With PET-MAD-S 1.6 (machine-learned potential), we obtain for rhombohedral B$_7$P$_2$As$_3$Sb$_2$ (space group R3m) (+1.2% (11-20) biaxial strain) (remark: without LO-TO splitting) a highest Γ-point phonon frequency of 779 cm⁻¹.
With HSE, we obtain for tetragonal Pb$_2$SeTe (space group P4/nmm) (+1.6% (001) biaxial strain) (remark: without LO-TO splitting) a highest Γ-point phonon frequency of 126 cm⁻¹.
Calculations on low quartz (SiO$_2$) with DFT-LDA (remark: without LO-TO splitting) yield a highest Γ-point phonon frequency of 1122 cm⁻¹. Experimentally, it has a highest zone-centre phonon of 1157 cm⁻¹ (1.5 K, infrared reflectivity fit).
Calculations on tetragonal BaCo$_2$Sb$_2$ (space group I4/mmm) with HISS (remark: doubtful: it relaxed to a cell whose proportions differ from the given one's by over 8%; without LO-TO splitting) yield a highest Γ-point phonon frequency of 191 cm⁻¹.
With GGA-PBEsol, we obtain for Hg6S4SeTe (space group P3m1) (remark: without LO-TO splitting) a highest Γ-point phonon frequency of 271 cm⁻¹.
With DFT-LDA, we obtain for Al4PAs2Sb (space group P-4m2) (remark: without LO-TO splitting) a highest Γ-point phonon frequency of 415 cm⁻¹.
Calculations on rhombohedral Ca$_2$Cd$_2$ZnTe$_5$ (space group R3m) with GGA-PBEsol (remark: without LO-TO splitting) yield a highest Γ-point phonon frequency of 230 cm⁻¹.
Calculations on zinc-blende ZnSe (space group F-43m) (+3% uniaxial strain along [001]) with GGA-PBEsol (remark: without LO-TO splitting) yield a highest Γ-point phonon frequency of 208 cm⁻¹. Experiment gives unstrained ZnSe (zinc blende, F-43m) a highest zone-centre phonon of 205 cm⁻¹ (powder, 300 K, Raman scattering).
Calculations on tetragonal TaNbSi$_2$As$_2$ (space group P4mm) with GGA-PBEsol (remark: without LO-TO splitting) yield a highest Γ-point phonon frequency of 429 cm⁻¹.
Calculations on tetragonal SrPt$_2$GeAl (space group I-4m2) with HSE (remark: without LO-TO splitting) yield a highest Γ-point phonon frequency of 275 cm⁻¹.
With r²SCAN, we obtain for TiCuB (space group Cmcm) (-1.5% biaxial strain in the (001) plane) (remark: without LO-TO splitting) a highest Γ-point phonon frequency of 848 cm⁻¹.
With rVV10, we obtain for ZrWSe2Te2 (space group P-6m2) (remark: without LO-TO splitting) a highest Γ-point phonon frequency of 271 cm⁻¹.